DFT results

According to LDA, Ta3B2Si in P-3m1 (+0.8% uniaxial strain along [0001]) has an atomic volume of 13 Å³ per atom.

Experiment gives InSb (F-43m) a volume of 34.12 Å³/atom (diffraction). At the LDA level, indium(III) antimonide (InSb) in No. 129 shows an atomic volume of 26 Å³ per atom.

Experiment gives SiC (P63mc) a volume of 10.34 Å³/atom (8-layer polytype, diffraction). At the PET-MAD-S 1.6 (machine-learned potential) level, 8H-silicon carbide (initially P63mc) shows an atomic volume of 10 Å³ per atom.

According to PBE, In2Au3 in No. 164 ((0001) in-plane biaxial strain of +1%) has an atomic volume of 22 Å³ per atom.

In the lab, unstrained HMnO2 (Pnma) shows a volume of 8.72 Å³/atom (diffraction). According to PET-OMat-S (machine-learned potential), HMnO2 in No. 14 (+1.5% [100] uniaxial strain) has an atomic volume of 9 Å³ per atom.

At the CHGNet 0.3.0 (machine-learned potential) level, cubic rubidium manganese trifluoride ((001) in-plane biaxial strain of +1%) shows an atomic volume of 16 Å³ per atom.

At the r²SCAN+D3(BJ) level, Mo2SSe2Te in No. 156 shows an atomic volume of 21 Å³ per atom.

According to MACE-MPA-0 (machine-learned potential), Hf2ZrTaO8 in Amm2 has an atomic volume of 11 Å³ per atom.